{"compound": "Nb3Ni", "space_group": "Pm-3n", "method": "HISS", "VRH Poisson's ratio": 0.302, "longitudinal sound speed in the polycrystalline material [km/s]": 6.149, "transverse elastic wave velocity in the polycrystal [km/s]": 3.272, "Debye temperature from elastic constants [K]": 431.2}
{"compound": "In3AsS3", "space_group": "Cm", "system": "uniaxial strain ∥ [001]: +4.5%", "method": "r2SCAN meta-GGA", "V/N [Å3/atom]": 28.9}
{"compound": "YLuCu2Te4", "space_group": "P2/m", "method": "r2SCAN meta-GGA", "ρ_calc [g cm⁻³]": 6.730, "mean nearest-neighbour distance [Å]": 2.708, "unit-cell parameter a [Å]": 6.910, "b-axis length [Å]": 4.308, "lattice constant c [Å]": 7.478, "conventional unit cell angle β [°]": 92.41}
{"compound": "CaAg3Ga2", "space_group": "Cmmm", "system": "+2% biaxial strain in the (001) plane, other dimensions held", "method": "r2SCAN meta-GGA", "remark": "doubtful", "elastic strain energy [meV atom⁻¹]": 7.595}
{"compound": "Mo3S4SeTe", "space_group": "Cm", "system": "at 2 GPa", "method": "HSE06+D3(BJ)", "computed Eg [eV]": 1.20}
{"compound": "YSbO4", "space_group": "Cmmm", "method": "r2SCAN meta-GGA", "remark": "without LO-TO splitting", "highest Γ-point phonon frequency [cm^-1]": 765}
{"compound": "NiSbSe", "space_group": "Pmn21", "system": "same cell size and shape as CuSbSe", "method": "DFT-LDA", "computed Eg [eV]": 0.00}
{"compound": "W4C3", "space_group": "R3m", "method": "r2SCAN meta-GGA", "heat of formation [eV per atom]": 0.12}
{"compound": "BePbSb2", "space_group": "I-42d", "method": "HSE06 hybrid DFT", "average DOS within approximately ±0.2 eV of the Fermi level [states/eV per atom]": 0.036}
{"compound": "Zn3Cd2In2S8", "space_group": "F222", "system": "(001) plane strained biaxially by -3.6%, remaining dimensions unchanged", "method": "HSEsol", "computed Eg [eV]": 2.49}
{"compound": "KTe", "space_group": "Pbam", "system": "(001)-plane biaxial strain: -1.6%", "measured": "unstrained KTe (P63/mmc): volume = 42.70 Å³/atom (diffraction)", "method": "DFT-LDA", "V/N [Å3/atom]": 31.3}
{"compound": "BaCaCdSb2", "space_group": "Cmc21", "method": "DFT (PBEsol)", "remark": "doubtful: the gap is so narrow that the bands may be inverted", "effective mass of electrons [m0]": 0.27}
{"compound": "Heusler ScPd2Sn", "method": "OFR2", "average DOS within approximately ±0.2 eV of the Fermi level [states/eV per atom]": 0.467, "⟨vF⟩ [10⁵ m/s]": 5.124}
{"compound": "Na3SeF", "space_group": "Pm-3m", "method": "r2SCAN meta-GGA", "V/N [Å3/atom]": 17.9}
{"compound": "Pb6S5Se", "space_group": "P-3m1", "method": "MACE-MPA-0 (machine-learned potential)", "V/N [Å3/atom]": 27.7}
{"compound": "WAu3", "space_group": "Pmmm", "method": "PET-OMAD-S (machine-learned potential)", "remark": "without LO-TO splitting", "highest Γ-point phonon frequency [cm^-1]": 168}